First-principles data

We ran DFT-PBEsol on NiFe in R-3m and found that its cell parameter a is 2.474 Å, its length of lattice vector c is 12.20 Å, its calculated density is 8.820 g/cm^3 and its mean NN distance is 2.474 Å. In experiments on NiFe (tetrataenite, P4/mmm), the density is 8.28 g/cm³.

We ran DFT (LDA) on TiPt2SeTe5 in P3m1 and found that its electronic density of states near the Fermi level (within about 0.2 eV) is 0.497 states/eV per atom and its largest local spin magnetic moment μ_spin is 0.024 μ_B.

We ran PET-MAD-S 1.6 (machine-learned potential) on CuAlSSe in Pmm2 and found that its atomic volume is 19.9 A^3/atom.

We ran DFT-PBEsol on spinel nickel cobalt sulphide (+0.8% uniaxial deformation along [110]) and found that its atomic volume is 13.9 A^3/atom.

We ran PBE+D3(BJ) on NbMoS4 in P-6m2 and found that its atomic volume is 17.9 A^3/atom.

We ran rigid-ion Morse (force field) on SrCaCo2O4 in I4/mmm ((110) in-plane biaxial strain of -0.75%) (remark: doubtful: it relaxed to a cell whose proportions differ from the given one's by over 8%) and found that its atomic volume is 13.0 A^3/atom.

We ran DFT-r2SCAN on SrZrPd4Si4 in P4mm and found that its electronic density of states near the Fermi level (within about 0.2 eV) is 0.502 states/eV per atom.

We ran PET-OMAD-S (machine-learned potential) on InAlAsSb in R3m (-3.6% (0001) biaxial strain, out-of-plane dimension fixed) and found that its lowest q = 0 optical phonon frequency ν_opt (minus sign if imaginary) is 35.06 cm^-1.

When a sheet of Ge2P2Te is calculated with MACE-MPA-0 (machine-learned potential), the formation energy from the elements is 0.08 eV/atom.

We ran DFT-PBE on Pd2Pt2SeSTe2 in P3m1 and found that its electronic density of states near the Fermi level (within about 0.2 eV) is 0.510 states/eV per atom.

We ran DFT-r2SCAN on Hf2ZrSiO8 in R3m and found that its calculated density is 8.259 g/cm^3, its mean NN distance is 2.037 Å, its cell parameter a is 3.574 Å, its length of lattice vector c is 32.96 Å and its average nearest-neighbor distance at the 8-coordinate Si site is 2.020 Å.

When CuPt-type In0.5Ga0.5P is calculated with PET-OMAD-S (machine-learned potential) (remark: without LO-TO splitting), the highest Γ-point phonon frequency is 345 cm^-1. In experiments on In0.5Ga0.5P (alloy, F-43m), the highest zone-centre phonon is 372 cm⁻¹ (infrared transmission).

We ran DFT-PBEsol on Mg2Bi2O7 in C2/m (remark: doubtful) and found that its hole eff. mass (directional harmonic avg.) is 1.437 m₀.

When zinc-blende AlP in F-43m (+2.25% shear strain between [110] and [001]) is calculated with GW (G0W0@PBE), the calculated minimum direct energy gap is 3.961 eV. As measured, unstrained AlP (F-43m) has a smallest direct gap of 3.62 eV (experimental value from Madelung's handbook).

We ran DFT-r2SCAN on ordered Pt2Ge0.5Si0.5 in P-6m2 and found that its electronic density of states near the Fermi level (within about 0.2 eV) is 0.416 states/eV per atom.

We ran DFT-PBEsol on Ag3AuCu2Sn2 in Amm2 and found that its cell parameter a is 4.595 Å, its b-axis length is 5.923 Å, its length of lattice vector c is 9.942 Å, its calculated density is 10.86 g/cm^3, its mean NN distance is 2.769 Å and its minimum distance from Cu to its nearest neighbors is 2.643 Å.

We ran DFT-PBE on Ga3NAs2 in P3m1 and found that its electronic density of states near the Fermi level (within about 0.2 eV) is 0.104 states/eV per atom.

We ran HSE06@PBE on BaSrIn2O5 in Cc (+1% uniaxial deformation along [100]) and found that its calculated energy gap is 2.19 eV.

We ran DFT-PBE on KScCd2F8 in Cm (in the KScZn2F8 lattice) and found that its calculated minimum direct energy gap is 3.933 eV.

When ordered Na0.75Li0.25Br in P-43m is calculated with DFT-r2SCAN, the atomic volume is 31.9 A^3/atom.

When Cr3Fe2B in P4132 is calculated with DFT-PBE, the magnetic moment is 0.54 μB/atom.

When Cs2AgInF6 in Fm-3m (in the Cs2NaInF6 lattice) is calculated with DFT-PBEsol, the isotropic Poisson ratio (VRH) is 0.377, the vL (polycrystal) is 3.813 km s⁻¹, the polycrystalline transverse sound velocity is 1.695 km s⁻¹ and the elastic-constant Debye temperature TD is 219.6 K.

We ran DFT-r2SCAN on BiPb2TaO6 in C2/m and found that its electron effective mass m* is 0.46 m₀.

We ran DFT-r2SCAN on PbCl2 in P42/mnm (on the lattice of CaCl2) and found that its electron effective mass m* is 0.55 m₀.